compound, symmetry, functional, remark, result, experimental value
NbFeSb, No. 216, r²SCAN+rVV10, -, cohesive energy per atom 5.10 eV/atom, -
YAG (Y3Al5O12), Ia-3d, HSE06+D3, -, calculated minimum direct energy gap 6.31 eV, band gap 6.6 eV (garnet)
thortveitite-type Mn2P2O7, C2/m, revPBE+D3, D3 may have made this false, cell length a 6.682 Å; b-axis length 8.571 Å; c-axis lattice parameter 4.545 Å; beta 102.81 deg, "a = 6.62, b = 8.578, c = 4.538 Å (powder, 296 K, X-ray diffraction, on the paper's own axes)"
alpha′-NaV2O5, -, HSEsol, -, cell length a 3.561 Å; b-axis length 11.136 Å; c-axis lattice parameter 4.829 Å, "a = 11.316, b = 3.611, c = 4.797 Å (alpha' high-temperature orthorhombic, 300 K, X-ray diffraction, on the paper's own axes)"
CaMg2Bi2, P-3m1, LDA, -, cell length a 4.678 Å; c-axis lattice parameter 7.487 Å, "a = 4.733, c = 7.678 Å (CaAl2Si2 type, trigonal, 300 K, neutron powder diffraction)"
Ta4AlC3, No. 194, vdW-DF2, "the same as without the splitting, since it is a metal in vdW-DF2", highest zone-centre mode frequency (LO/TO splitting included) 652 1/cm, -
β-K3AlF6, I4/m, vdW-DF-cx, -, cell length a 13.371 Å; c-axis lattice parameter 8.633 Å, -
spinel ZnCo2O4, -, optB86b-vdW, without LO-TO splitting, highest phonon wavenumber at q = 0 (without LO–TO splitting) 695 1/cm, "ZnCo2O4 (spinel, Fd-3m): highest zone-centre phonon 686.31 cm⁻¹ (A1g, highest Raman mode, cation-disordered electrodeposited film, Raman spectroscopy)"